With r2SCAN+rVV10, we obtain for Mn2IrGe (P4/mmm) a total magnetic moment per atom of 1.81 μ_B/atom.

With DFT-PBEsol, we obtain for MnInGaTe4 (I-4) (remark: not the ground state) a total magnetic moment per atom of 0.71 μ_B/atom.

With SCAN+rVV10, we obtain for Mo2SSe2Te (P3m1) (at the lattice parameters of Hf2SSe2Te) a total magnetic moment per atom of 0.67 μ_B/atom.

With DFT (LDA), we obtain for CoNi2In3 (P4/mmm) a total magnetic moment per atom of 0.08 μ_B/atom.

Calculations on CoPdNi2N (P4/mmm) with hybrid DFT (HSE06) (remark: not the ground state) yield a total magnetic moment per atom of 0.19 μ_B/atom.

With PBEsol+SOC, we obtain for Fe3Co4Ge (P4/mmm) (at 4 GPa) a total magnetic moment per atom of 1.79 μ_B/atom.

With vdW-DF-cx, we obtain for Fe5NiGa2 (I4/mmm) (-3% biaxial strain parallel to (100)) a total magnetic moment per atom of 1.45 μ_B/atom.

Calculations on ZrTiCl5F (I4mm) with vdW-DF-C09 (remark: not the ground state) yield a total magnetic moment per atom of 0.25 μ_B/atom.

With DFT (r2SCAN), we obtain for CaReF6 (R-3) a total magnetic moment per atom of 0.38 μ_B/atom.

Calculations on MnFe2Al3 (Cmmm) (on the lattice of MnFe2Ga3) with hybrid DFT (HSE06) yield a total magnetic moment per atom of 0.00 μ_B/atom.

Calculations on Ca2Fe2OS2F2 (I4/mmm) with DFT (r2SCAN) yield a total magnetic moment per atom of 0.89 μ_B/atom.

With DFT-PBEsol, we obtain for FePtCoNi5 (P4/mmm) a total magnetic moment per atom of 1.01 μ_B/atom.

Calculations on Cu2CdVS2Se2 (Fmm2) with DFT (LDA) yield a total magnetic moment per atom of 0.12 μ_B/atom.

Calculations on MnBiSbO6 (P312) with DFT (r2SCAN) yield a total magnetic moment per atom of 0.55 μ_B/atom.

With HSE12s, we obtain for VCuAu2 (I-4m2) (remark: not the ground state) a total magnetic moment per atom of 0.86 μ_B/atom.

Calculations on ScSbNi2O6 (R3) ((11-20)-plane biaxial strain: -1.5%, cell clamped out of plane) with r2SCANh (remark: not the ground state) yield a total magnetic moment per atom of 0.40 μ_B/atom.

Calculations on Cs2MnI5Br (I4mm) with MS-PBEl yield a total magnetic moment per atom of 0.33 μ_B/atom.

With MN15-L, we obtain for L12 TiCo3 (Pm-3m) ((111)-plane biaxial strain: -3.6%, cell clamped out of plane) (remark: doubtful) a total magnetic moment per atom of 0.68 μ_B/atom.

Calculations on CrCl3 (R-3c) with DFT-PBEsol yield a total magnetic moment per atom of 0.00 μ_B/atom. Measurements on CrCl3 (rhombohedral low-temperature phase, R-3) find a saturation moment per atom of 0.75 μB (in a saturating field, 2 K, magnetization).

With DFT (r2SCAN), we obtain for Heusler Co2MnGa (Fm-3m) a total magnetic moment per atom of 1.10 μ_B/atom. When it is measured, the saturation moment per atom is 1.012 μB (L21 full Heusler (Cu2MnAl type), magnetometry).

With PBEsol+SOC, we obtain for SrMn2As2 (P-3m1) (remark: not the ground state) a total magnetic moment per atom of 0.93 μ_B/atom.

With DFT (LDA), we obtain for SrMoF6 (C2/m) (-0.75% biaxial strain in the (100) plane) a total magnetic moment per atom of 0.25 μ_B/atom.

Calculations on D019 Fe3Sn (P63/mmc) (-1.2% biaxial strain parallel to (0001)) with DFT-PBEsol yield a total magnetic moment per atom of 1.62 μ_B/atom. Experiment gives Fe3Sn (P63/mmc) a net moment of 1.7 μB/atom (at 2 K, by SQUID magnetometry, on a single crystal).

With HISS, we obtain for MnCoNiMg (F-43m) a total magnetic moment per atom of 1.63 μ_B/atom.

Calculations on Ba3RhO6 (C2/m) with DFT-PBEsol (remark: not the ground state) yield a total magnetic moment per atom of 0.29 μ_B/atom.

With DFT (r2SCAN), we obtain for Cr2Ir5Au (I4/mmm) a total magnetic moment per atom of 0.48 μ_B/atom.

Calculations on Ti2Mn2Ru (R-3m) with r2SCAN+rVV10 (remark: doubtful) yield a total magnetic moment per atom of 0.90 μ_B/atom.

Calculations on HfNi2Ga (Fm-3m) (on the lattice of TiNi2Ga) with DFT-PBEsol yield a total magnetic moment per atom of 0.00 μ_B/atom.

With DFT-PBEsol, we obtain for Ba2Er2O5 (C2/m) (+2.25% biaxial strain parallel to (010)) a total magnetic moment per atom of 0.67 μ_B/atom.

Calculations on La2InFeO6 (R-3) with MS-PBEl (remark: not the ground state) yield a total magnetic moment per atom of 0.30 μ_B/atom.

Calculations on Ti2CuAl3 (R-3m) with DFT-PBEsol yield a total magnetic moment per atom of 0.06 μ_B/atom.

With hybrid DFT (HSE06), we obtain for ErCoCu (Imma) (remark: doubtful: it relaxed to a cell whose proportions differ from the given one's by over 8%) a total magnetic moment per atom of 1.36 μ_B/atom.